SrSi6N8 [No. 44] by PBEsol+D3 => theoretical band gap Eg 3.13 eV [observed: band gap = 3.6 eV (powder, diffuse reflectance edge)]
Fe7CoPdNi5 intermetallic [No. 99], -0.5% biaxial strain in the (001) plane by MACE-MPA-0 (machine-learned potential) => volume 11.8 Å^3/atom
SnSi4C5 [R3m] by DFT-LDA => E_form 0.05 eV/atom
HfZr2CN2 [P3m1], +2.4% uniaxial strain along [0001], other dimensions held by DFT (PBEsol) => average nearest-neighbor distance 2.291 Å, minimum distance from C to its nearest neighbors 2.275 Å, longest C–neighbour distance in the first coordination sphere 2.320 Å
bismuth oxytelluride [No. 139] by SevenNet-0 (machine-learned potential) => volume 20.8 Å^3/atom
Ga2AlBAs4 [Pm], +1.5% uniaxial strain along [100] by DFT (PBE) => unit cell dimension a 5.650 Å, b 3.864 Å, lattice constant c 7.779 Å, theoretical density 4.664 g/cm³, average nearest-neighbor distance 2.303 Å, minimum distance from Al to its nearest neighbors 2.446 Å
hexagonal lanthanum trichloride [No. 176], +2.4% biaxial strain in the (0001) plane by revPBE+D3(BJ) => volume 26.7 Å^3/atom
Ag3AsSe3 [No. 161], -1% biaxial strain in the (0001) plane by PET-MAD-S 1.6 (machine-learned potential) => strain energy 0.480 meV per atom, ⟨σ∥⟩ (tension positive) -0.295 GPa
LaY intermetallic [No. 160], -1.5% biaxial strain in the (0001) plane, other dimensions held by AM05 => DOS within ~0.2 eV of EF 1.519 states/eV per atom
gallium aluminum phosphide (Ga2AlP3) [No. 9] by DFT (PBEsol) => volume 20.2 Å^3/atom
rock-salt calcium monoselenide [No. 225] by GW (G0W0@PBE) => theoretical Eg (direct) 4.419 eV [observed: smallest direct gap = 4.9 eV (NaCl type, single crystal, 2 K, direct gap at X point)]
Cd2ZnS2Se [No. 156], +1.2% uniaxial strain along [11-20] by HSE06@PBE => theoretical band gap Eg 1.88 eV
vanadium tungsten oxide (VWO5) [No. 107] by MACE-MPA-0 (machine-learned potential) => volume 17.5 Å^3/atom
Hf3TiO8 [P-4m2], at 16 GPa by DFT (PBEsol) => theoretical Eg (direct) 2.308 eV
SiSn [Fm-3m] by DFT (PBE) => E_form 0.35 eV/atom
InAlPAs [No. 156], +1% biaxial strain in the (0001) plane, other dimensions held by GFN1-xTB (tight binding) => lowest zone-center optical phonon frequency (negative if imaginary) 25.34 cm-1